{"compound": "TiV2Si2", "space_group": "P4/mbm", "method": "DFT (LDA)", "average volume per atom [Å³ per atom]": 13}
{"compound": "BaCaSb", "space_group": "P4/nmm", "method": "DFT-r2SCAN", "average volume per atom [Å³ per atom]": 37}
{"compound": "Al3InPSb3", "space_group": "R3m", "method": "DFT-PBEsol", "average volume per atom [Å³ per atom]": 28}
{"compound": "Ag2Cu3Pt", "space_group": "P2/m", "method": "r2SCAN+rVV10", "average volume per atom [Å³ per atom]": 14}
{"compound": "NaNbTe2", "space_group": "P-6m2", "method": "PET-OMat-S (machine-learned potential)", "average volume per atom [Å³ per atom]": 26}
{"compound": "AsCa2LiNaP", "space_group": "Pm", "system": "2 + 2 superlattice", "method": "r2SCAN+D3(BJ)", "average volume per atom [Å³ per atom]": 25}
{"compound": "Ca2HgNSb", "space_group": "P4/mmm", "method": "DFT-HSE06", "average volume per atom [Å³ per atom]": 22}
{"compound": "MgNiP", "space_group": "I4/mmm", "method": "DFT (LDA)", "average volume per atom [Å³ per atom]": 13}
{"compound": "HgTe2Zn", "space_group": "P3m1", "system": "+1.5% biaxial strain in the (11-20) plane", "method": "r2SCAN+SOC", "average volume per atom [Å³ per atom]": 32}
{"compound": "Mo2AsP", "space_group": "Pmn21", "method": "AM05", "average volume per atom [Å³ per atom]": 15}
{"compound": "AlBGaInSb4", "space_group": "Pm", "method": "BLYP", "average volume per atom [Å³ per atom]": 31}
{"compound": "TiPtZn", "space_group": "P4mm", "method": "DFT-r2SCAN", "average volume per atom [Å³ per atom]": 15}
{"compound": "AlIn3S6", "space_group": "Cm", "system": "at 4 GPa", "method": "PET-OMat-S+D3(BJ) (machine-learned potential)", "remark": "doubtful", "average volume per atom [Å³ per atom]": 20}
{"compound": "AgCl3Na2", "space_group": "Immm", "method": "SevenNet-l3i5+D3(BJ) (machine-learned potential)", "average volume per atom [Å³ per atom]": 21}
{"compound": "AgIn2Sc3Se8", "space_group": "R3m", "method": "DFT-r2SCAN", "average volume per atom [Å³ per atom]": 26}
{"compound": "MnO6Sn2Zn", "space_group": "R3", "method": "DFT-HSE06", "average volume per atom [Å³ per atom]": 12}
{"compound": "AuCuZn", "space_group": "P3m1", "method": "vdW-DF-cx", "average volume per atom [Å³ per atom]": 14}
{"compound": "O3Ti", "space_group": "P6_3/mmc", "method": "DFT (LDA)", "average volume per atom [Å³ per atom]": 14}
{"compound": "AlGaLi2S2Se2", "space_group": "C2", "method": "DFT-PBEsol", "average volume per atom [Å³ per atom]": 21}
{"compound": "As4Ga5P", "space_group": "Imm2", "method": "PET-MAD-S 1.6 (machine-learned potential)", "average volume per atom [Å³ per atom]": 22}
{"compound": "AlMoPd6", "space_group": "P4/mmm", "method": "DFT-r2SCAN", "average volume per atom [Å³ per atom]": 15}
{"compound": "Al6AsP5", "space_group": "C222", "system": "at 1 GPa", "method": "DFT-r2SCAN", "average volume per atom [Å³ per atom]": 21}
{"compound": "Hf2S2Se4Ta", "space_group": "P3m1", "method": "vdW-DF3-opt1", "average volume per atom [Å³ per atom]": 22}
{"compound": "B2 CuPd", "space_group": "Pm-3m", "system": "at 8 GPa", "observed": "CuPd (Pm-3m) at ambient pressure: volume = 13.34 Å³/atom (diffraction)", "method": "DFT (LDA)", "average volume per atom [Å³ per atom]": 12}